First-principles data

La4O4SeS (No. 164) by r2SCAN -> electronic permittivity 5.02, lowest optical vibration at Γ 61 cm⁻¹, highest vibration at Γ, with the longitudinal shift 523 cm⁻¹
CaAu2Cl4 (No. 140) by HSE06 -> electronic permittivity 3.65, lowest optical vibration at Γ 28 cm⁻¹, highest vibration at Γ, with the longitudinal shift 351 cm⁻¹
Li5Ta5W3O24 (No. 146) by r2SCAN -> electronic permittivity 4.93, lowest optical vibration at Γ 64 cm⁻¹, highest vibration at Γ, with the longitudinal shift 979 cm⁻¹, mean frequency of the polar vibrations 175 cm⁻¹
RbLiHfTe3 (P21/m) by r2SCAN -> electronic permittivity 6.87, lowest optical vibration 33 cm⁻¹, highest vibration at Γ, with the longitudinal shift 361 cm⁻¹, largest principal refractive index 3.01, largest principal Born charge of Hf 7.51 e
MgAl2SiAs4 (No. 82) by r2SCAN -> electronic permittivity 8.60
alpha-GaPO4 (No. 152) by r2SCAN -> electronic permittivity 2.60, lowest optical vibration at Γ 53 cm⁻¹, highest vibration at Γ, with the longitudinal shift 1193 cm⁻¹; vs expt.: electronic permittivity 2.57 (optical)
RbBi3O4Cl2 (No. 123) by r2SCAN -> electronic permittivity 4.60
Ta2O3F4 (No. 63) by HSE06 -> electronic permittivity 2.93, lowest optical vibration at Γ 42 cm⁻¹, highest vibration at Γ, with the longitudinal shift 1053 cm⁻¹
YInP2Se6 (P21) by r2SCAN -> electronic permittivity 7.85, lowest optical vibration at Γ 37 cm⁻¹, highest vibration at Γ, with the longitudinal shift 502 cm⁻¹
Ba2YPaO6 (No. 225) by r2SCAN -> electronic permittivity 4.05, lowest optical vibration at Γ -152 cm⁻¹, highest vibration at Γ, with the longitudinal shift 783 cm⁻¹
NaBO2 (No. 167) by r2SCAN -> electronic permittivity 2.37, lowest optical vibration 61 cm⁻¹, highest vibration at Γ, with the longitudinal shift 1582 cm⁻¹, polar coupling factor 1/ε∞ − 1/ε0 0.274
Rb2Na2BaP2 (No. 166) by r2SCAN -> electronic permittivity 6.50
BaCl2 (P-62m) by r2SCAN -> electronic permittivity 3.12
Zr2Te4O11Cl2 (No. 2) by r2SCAN -> electronic permittivity 4.39
Hg(SCN)2 (No. 12) by r2SCAN -> electronic permittivity 3.78
NbMoO5Cl (No. 6) by r2SCAN -> electronic permittivity 4.37
Sb3O3(BO3) (No. 176) by r2SCAN -> electronic permittivity 3.15, lowest optical vibration at Γ 16 cm⁻¹, highest vibration at Γ, with the longitudinal shift 1340 cm⁻¹, mean frequency of the polar vibrations 180 cm⁻¹
Na3NbO4 (No. 12) by r2SCAN -> electronic permittivity 3.20, lowest optical vibration at Γ 55 cm⁻¹, highest vibration at Γ, with the longitudinal shift 775 cm⁻¹
Pr4Sc3Rh5O18 (P21/c) by r2SCAN -> electronic permittivity 7.76, lowest optical vibration 36 cm⁻¹, highest vibration at Γ, with the longitudinal shift 728 cm⁻¹, largest principal Born charge of Sc 5.85 e, largest principal refractive index 2.91
Na3Sb(AsF6)2F6 (No. 147) by r2SCAN -> electronic permittivity 1.85, lowest optical vibration at Γ 46 cm⁻¹, highest vibration at Γ, with the longitudinal shift 742 cm⁻¹
La3Ga5ZrO14 (No. 150) by r2SCAN -> electronic permittivity 3.87, lowest optical vibration at Γ 29 cm⁻¹, highest vibration at Γ, with the longitudinal shift 752 cm⁻¹, mean frequency of the polar vibrations 38 cm⁻¹
SrBeF4 (No. 33) by r2SCAN -> electronic permittivity 2.11, lowest optical vibration at Γ 71 cm⁻¹, highest vibration at Γ, with the longitudinal shift 958 cm⁻¹
CuSCN (No. 186) by r2SCAN -> electronic permittivity 4.59, lowest optical vibration at Γ 26 cm⁻¹, highest vibration at Γ, with the longitudinal shift 2207 cm⁻¹, polar coupling factor 1/ε∞ − 1/ε0 0.0293
TlInS2-II (R-3m) by r2SCAN -> electronic permittivity 8.88; vs expt.: TlInS2 (C2/c): electronic permittivity 6.55 (in the basal plane, 300 K, Wemple-DiDomenico fit to the visible and near-infrared index)
MoO3-II (No. 11) by r2SCAN -> electronic permittivity 4.80, lowest optical vibration at Γ 91 cm⁻¹, highest vibration at Γ, with the longitudinal shift 1062 cm⁻¹; vs expt.: MoO3 (Pnma): electronic permittivity 5 (300 K, average over directions)
Li4TiO4 (No. 63) by r2SCAN -> electronic permittivity 3.10, lowest optical vibration 111 cm⁻¹, highest vibration at Γ, with the longitudinal shift 860 cm⁻¹, frequency of Li in step with its own copies 450 cm⁻¹
Bi2InS4Cl (No. 12) by r2SCAN -> electronic permittivity 9.08
BaRe2O8 (No. 148) by r2SCAN -> electronic permittivity 2.28, lowest optical vibration at Γ 17 cm⁻¹, highest vibration at Γ, with the longitudinal shift 1023 cm⁻¹
K2MgTiO4 (P2/m) by HSE06 -> electronic permittivity 3.56, lowest optical vibration at Γ -169 cm⁻¹, highest vibration at Γ, with the longitudinal shift 716 cm⁻¹
KNaBe2F6 (No. 2) by r2SCAN -> electronic permittivity 1.74
CsBaIF2 (No. 107) by r2SCAN -> electronic permittivity 2.76, lowest optical vibration 51 cm⁻¹, top vibration frequency 300 cm⁻¹
double perovskite Ba2ZnMoO6 by r2SCAN -> electronic permittivity 4.93, lowest optical vibration at Γ 120 cm⁻¹, highest vibration at Γ, with the longitudinal shift 779 cm⁻¹, mean frequency of the polar vibrations 157 cm⁻¹